Calculated properties

YMoN3 in Ama2; r2SCAN; hole eff. mass (directional harmonic avg.) 0.826 m_e; median energy of optical excitations 5.178 eV
CaCrBr6 in R-3; r²SCAN+rVV10; formation enthalpy -1.50 eV/atom
RuAgCo2Al4 in I4/mmm; BEEF-vdW; average DOS within approximately ±0.2 eV of the Fermi level 0.437 states/eV per atom; isotropic shear modulus μ (Hill approximation) 85.87 GPa; Hill-averaged Young's modulus 218.2 GPa; elastic stiffness constant C11 271.4 GPa; elastic stiffness constant C12 92.76 GPa; elastic stiffness constant C13 125.5 GPa
VNbTaN₃ in P3m1, +1.5% isotropic strain within the (0001) plane; PBEsol; average DOS within approximately ±0.2 eV of the Fermi level 0.149 states/eV per atom; strain-induced change in total energy 10.20 meV/atom; average in-plane stress (σ_xx + σ_yy)/2 (tensile > 0) 11.06 GPa
P4S9 in P21/c; DD-r²SCANH; computed band gap 4.16 eV
1T-PtS2 in P-3m1; RPA@r²SCAN; formation enthalpy -0.46 eV/atom; vs expt.: formation enthalpy -108.8 kJ/mol
Kr in P63/mmc; LDA; hole eff. mass (directional harmonic avg.) 1.493 m_e
CTe2 in Pbcn, -1.6% biaxial strain in the (001) plane; r²SCAN+D3(BJ); volume 34.2 Å³/atom
MnF3 in Pm-3m; MACE-MPA-0 (machine-learned potential); volume 15.2 Å³/atom; vs expt.: MnF3 (C2/c): volume 12.55 Å³/atom (diffraction)
AlGa₂B₂As₅ in Cm, -0.5% isotropic strain within the (010) plane; TPSS; computed band gap 0.57 eV
Ba₃Ge₂Si₂ in Immm, +0.75% isotropic strain within the (001) plane; PBEsol; average DOS within approximately ±0.2 eV of the Fermi level 0.599 states/eV per atom; strain-induced change in total energy 0.744 meV/atom; average in-plane stress (σ_xx + σ_yy)/2 (tensile > 0) 0.616 GPa
AuRuMn₂Sb₂ in P4̄m2; mBEEF; magnetic moment per atom 1.32 Bohr magnetons per atom
Co₆Hf₃B₃Si₂Ge in Fmm2, -2.25% isotropic strain within the (001) plane; PBEsol; average DOS within approximately ±0.4 eV of the Fermi level 0.537 states/eV per atom; strain-induced change in total energy 15.38 meV/atom; average in-plane stress (σ_xx + σ_yy)/2 (tensile > 0) -9.696 GPa
ordered VSnS₃.₅Se₀.₅ in P3m1, under an applied pressure of 1 GPa; HSE06; magnetic moment per atom 0.17 Bohr magnetons per atom
As2O3 in P21/m; rev-vdW-DF2 (remark: doubtful); hole eff. mass (directional harmonic avg.) 2.763 m_e
ordered Ga₀.₅Al₀.₅As₀.₇₅Sb₀.₂₅ in P3m1; PET-OMat-S (machine-learned potential); lowest ω_opt(Γ) (< 0 if imaginary) 38.46 1/cm
Mo₃NbTa₂ in R3̄m, fixed Hf₂NbMo₃ cell; mBEEF; average DOS within approximately ±0.2 eV of the Fermi level 0.704 states/eV per atom
KLaP in Imm2, at 6 GPa; r2SCAN; volume 26.2 Å³/atom
Al₂NiAg in Pmma; PET-OMat-S (machine-learned potential); lowest ω_opt(Γ) (< 0 if imaginary) 11.00 1/cm
paramelaconite (Cu₄O₃), -2.4% isotropic strain within the (110) plane; PBEsol; magnetic moment per atom 0.12 Bohr magnetons per atom
Al₅InAs₅Sb in Cm, fixed InAl₅P₅Sb cell; r2SCAN (remark: doubtful); conduction-band effective mass 0.31 m_e
Ta4VWMn2 in P4/mmm, +1% biaxial strain in the (001) plane; GAM; average DOS within approximately ±0.2 eV of the Fermi level 0.703 states/eV per atom; strain-induced change in total energy 3.826 meV/atom; average in-plane stress (σ_xx + σ_yy)/2 (tensile > 0) 3.958 GPa
NbNiMo4 in Cmmm; PBEsol; K_0 238 GPa
tungsten diboride in P6/mmm, fixed MnB₂ cell; PBEsol; mean nearest-neighbour distance 1.899 Å; mean distance d_avg of the 12 nearest atoms from the W site 2.247 Å